Computed values

Crystal & Symmetry & Case & measured & Method & Remark & Result \\
\hline
WSnS₄ & C2/m & - & - & rev-vdW-DF2 & - & volume 20.9 Å^3/atom \\
TiCoGa₂(001) surface & Cmcm & 9.2 Å film & - & TM & - & density of states N(E) averaged over approximately EF ± 0.2 eV 0.458 states/eV per atom \\
WSi2C3 & Imm2 & (100) surface, 6.1 Å film & - & GGA-PBEsol & - & electron work function 4.78 eV \\
Zr₅GaSn₃ & P6₃/mcm & Al on the Sn site (Al_Sn), 1 in 12 & - & LDA & - & density of states N(E) averaged over approximately EF ± 0.4 eV 0.677 states/eV per atom \\
BeCd₃TeSe₃ & R3m & - & - & PET-MAD-S 1.6 (machine-learned potential) & - & G_VRH 20.02 GPa; VRH Young's modulus 53.01 GPa; frequency of the highest optical mode at Γ in the computed cell 415.6 1/cm; enthalpy of mixing ΔH_mix from the P-43m end members BeCd₃Se₄ and BeCd₃Te₄ 15.62 meV atom⁻¹; Poisson's ratio (Voigt–Reuss–Hill average) 0.324; longitudinal sound velocity vl (polycrystalline) 3.743 km s⁻¹ \\
lithium zirconate & Cmmm & - & Li2ZrO3 (C2/c): smallest direct gap = 5.5 eV (powder, UV-vis diffuse reflectance) & HSE06 & - & calculated bandgap energy 5.16 eV \\
zinc molybdate & C2/c & - & - & r²SCAN & - & mh* (harmonic average over directions) 1.440 m₀ \\
Ba6PtAu2Zn & R3 & neutral Pt interstitial, 30-atom cell, from the pure elements & - & SOGGA & doubtful: it includes the strain energy of another functional's geometry & formation energy -1.01 eV \\
Pt₅Al & Cmmm & - & - & r2SCAN+SOC & - & E_form -0.46 eV atom⁻¹ \\
zircon-type hafnium silicate & - & - & a = 6.573, c = 5.964 Å (hafnon) & HSE06 & - & length of lattice vector a 6.559 Å; lattice constant c 5.947 Å \\
Sn2Ge3C & Cm & - & - & r2SCAN+rVV10 & - & density of states N(E) averaged over approximately EF ± 0.4 eV 0.137 states/eV per atom \\
Ca2PtSi & R3m & Au substituting for Pt, 1 in 7 & - & LDA & doubtful: it includes the strain energy of another functional's geometry & energy of substitution 0.93 eV \\